PBEsol gives CaCuAl (space group Pnma) a bulk modulus of 63 GPa. PBEsol gives AlGaSe$_{4}$Te (space group I$\bar{4}$) a bulk modulus of 24 GPa. PBEsol gives BiCa$_{2}$CdSb (space group Cmc2$_{1}$) a bulk modulus of 38 GPa. MACE-MPA-0 (machine-learned potential) gives CoNi$_{2}$ (space group C2/c) a bulk modulus of 222 GPa. r2SCAN predicts that BaMg2AgGa (space group I4mm) has a bulk modulus of 39 GPa. PBEsol gives Co$_{4}$Fe$_{3}$Ge$_{2}$ (space group P$\bar{3}$m1) a bulk modulus of 215 GPa. SevenNet-l3i5 (machine-learned potential) gives Zr4SiGe7 (space group Cm) a bulk modulus of 109 GPa. PBEsol gives AsBGa$_{2}$N$_{2}$ (space group Imm2) a bulk modulus of 160 GPa. PBEsol predicts that B$_{6}$LaY$_{2}$ (space group R$\bar{3}$m) has a bulk modulus of 143 GPa. PET-OMat-S+D3(BJ) (machine-learned potential) gives RbSrSb (space group P4/nmm) a bulk modulus of 17 GPa. PET-MAD-S 1.6 (machine-learned potential) gives BrF$_{2}$KPb (space group Cmcm) a bulk modulus of 26 GPa. PBEsol predicts that AlBa$_{8}$Ga$_{3}$Ir$_{4}$ (space group R3m) has a bulk modulus of 18 GPa. PET-OMAD-S (machine-learned potential) gives CuBSSe (space group Cc) a bulk modulus of 109 GPa. r2SCAN gives In$_{3}$NPSb (space group Cm) a bulk modulus of 63 GPa. HSE06 predicts that Ti2WSi2 (space group P4/mbm) has a bulk modulus of 200 GPa. SevenNet-l3i5 (machine-learned potential) predicts that Mn2FeB2 (space group P4/mbm) has a bulk modulus of 236 GPa. PBEsol predicts that NiPtTe10 (space group C2/m) has a bulk modulus of 43 GPa. PET-OMat-S (machine-learned potential) gives BaRh$_{2}$Sb (space group R$\bar{3}$m) a bulk modulus of 70 GPa. PET-OMat-S (machine-learned potential) predicts that CrTi$_{2}$ (space group I4/mmm) has a bulk modulus of 117 GPa. optB88-vdW predicts that LiLuS$_{2}$ (space group I4$_{1}$/amd) has a bulk modulus of 61 GPa. PET-OMat-S (machine-learned potential) gives Cu2AsSe2S (space group Cmc21) a bulk modulus of 48 GPa. PET-OMat-S (machine-learned potential) predicts that Cs2MgSn (space group Cmcm) has a bulk modulus of 10 GPa. PET-OMat-S (machine-learned potential) gives rocksalt MgTe a bulk modulus of 46 GPa. As measured, O8W2Zr (alpha, cubic, P213) has a bulk modulus of 75.5 GPa (single crystal, 300 K, pulse-echo ultrasound). PET-OMat-S+D3(BJ) (machine-learned potential) predicts that O$_{8}$W$_{2}$Zr (space group P$\bar{3}$m1) (remark: doubtful: the cell is unstable against strain in DFT) has a bulk modulus of 38 GPa.